First-principles data

With optB86b-vdW, we obtain for YZr2N3 (space group I4/mmm) a computed bandgap of 0.0 eV.

Calculations on the (100) surface of MgVGe (space group P4/nmm) (9.5 Å film) with HSE06 yield a computed bandgap of 0.0 eV.

With HSE06, we obtain for MoV<sub>11</sub> (001) (space group Immm, #71) (12.6 Å film) a computed bandgap of 0.0 eV.

With HSEsol, we obtain for AlV<sub>5</sub> (space group Cmmm, #65) a computed bandgap of 0.0 eV.

Calculations on SnNb<sub>5</sub> (100) (space group Cmmm, #65) (9.2 Å film) with r2SCAN yield a computed bandgap of 0.0 eV.

With HSE06, we obtain for In<sub>3</sub>BAs<sub>2</sub>Sb<sub>2</sub> (010) (space group Cm, #8) (6.3 Å film) a computed bandgap of 0.6 eV.

Calculations on BiScSe<sub>3</sub> (010) (space group P2<sub>1</sub>/m, #11) (7.9 Å film) with LDA yield a computed bandgap of 1.3 eV.

Calculations on a (100) film of WPd3 (about 9 Å thick ({0001} on the underlying hexagonal axes), with Au for the outermost Pd) with HSE06 yield a computed bandgap of 0.0 eV.

Calculations on SrAg2Te2 (space group I4/mmm) with HISS yield a computed bandgap of 1.5 eV.

With r²SCAN+D3(BJ), we obtain for a 2D sheet of CdI2-type SiS<sub>2</sub> (1 layer) a computed bandgap of 1.8 eV.

Calculations on FeTa<sub>5</sub> (101) (space group P4/mmm, #123) (9.1 Å film) with HSE06 yield a computed bandgap of 0.0 eV.

Calculations on the (001) surface of Hf5C4N (space group I4/m) (9.2 Å film) with HSE03 yield a computed bandgap of 0.0 eV.

With HSE06, we obtain for Sn<sub>2</sub>Ag<sub>4</sub>Se<sub>5</sub> (space group R-3m, #166) a computed bandgap of 0.0 eV.

With HSEsol, we obtain for AlAuTa<sub>2</sub> (110) (space group P4mm, #99) (6.0 Å film) a computed bandgap of 0.0 eV.

Calculations on GaZnAg<sub>2</sub>Ca<sub>4</sub> (11-20) (space group R-3m, #166) (5.1 Å film) with HSE06 yield a computed bandgap of 0.0 eV.

Calculations on a film, in (110) orientation, of AuPdYMg (about 12 Å thick, with Zn for the outermost Au) with HSE06 yield a computed bandgap of 0.0 eV.

With r2SCAN, we obtain for Sc<sub>2</sub>YN<sub>3</sub> (100) (space group P4/nmm, #129) (9.8 Å film) a computed bandgap of 0.8 eV.

Calculations on the (10-10) surface of ScTiNi (space group P-62m) (3.6 Å film) with HSE06 yield a computed bandgap of 0.0 eV.

Calculations on Bi<sub>2</sub>CuCs<sub>5</sub> (space group R-3m, #166) with HISS+SOC yield a computed bandgap of 0.8 eV.

With OFR2, we obtain for Bi2SSe2 (space group R3m) a computed bandgap of 0.8 eV.

Calculations on a (110) film of Sr3MgIn2 (about 9 Å thick, with Cd for the outermost In) with PBEsol yield a computed bandgap of 0.0 eV.

When SnTe (ferroelectric distorted rock salt, 1 unit cell thick, Fm-3m) is measured, the band gap is 1.5 eV (few layers, film, 0.63 nm, (001) face, 4.7 K, scanning tunneling spectroscopy). With HSE06, we obtain for a 2D sheet of SnTe (space group Pnma, #62) (2 layers) a computed bandgap of 0.8 eV.

With HSE12, we obtain for Co3Ag (space group Pmmn) a computed bandgap of 0.0 eV.

Calculations on Au<sub>3</sub>Pd<sub>3</sub>Mg (0001) (space group P6<sub>3</sub>/m, #176) (9.3 Å film) with HSE06 yield a computed bandgap of 0.0 eV.

With LDA, we obtain for a film, in (10-10) orientation, of CoFe<sub>3</sub>Ta<sub>2</sub> (about 12 Å thick (on the ordered crystal's own axes)) a computed bandgap of 0.0 eV.

Experimentally, WS1.4Se0.6 (alloy, P63/mmc) has an optical gap of 1.81 eV (1 layer, micro-photoluminescence peak). With HSE06+D3(BJ), we obtain for a 2D sheet of ordered WS<sub>1.4</sub>Se<sub>0.6</sub> (space group Cm, #8) (1 layer) a computed bandgap of 2.2 eV.

With PBEsol, we obtain for ordered W<sub>0.25</sub>Mo<sub>0.75</sub>Ru (11-20) (space group P-6m2, #187) (4.1 Å film) a computed bandgap of 0.0 eV.

In experiments on bulk ScLaO3 (Pnma), the band gap is 6.0 eV (onset of optical conductivity). With HISS+SOC, we obtain for ScLaO<sub>3</sub> (001) (space group P2<sub>1</sub>/m, #11) (12.8 Å film) a computed bandgap of 5.4 eV.

Calculations on TiCsSeS<sub>2</sub> (110) (space group P-1, #2) (3.4 Å film) with LDA (remark: doubtful: the gap is so narrow that the bands may be crossed or inverted) yield a computed bandgap of 0.0 eV.

With r2SCAN, we obtain for Pb6Sn2Te3S5 (space group Cm) a computed bandgap of 0.5 eV.

With HSE06, we obtain for TiMoAlC (space group P63mc) a computed bandgap of 0.0 eV.

Calculations on HfMg<sub>2</sub>O<sub>4</sub> (space group C2/m, #12) with r2SCAN yield a computed bandgap of 4.4 eV.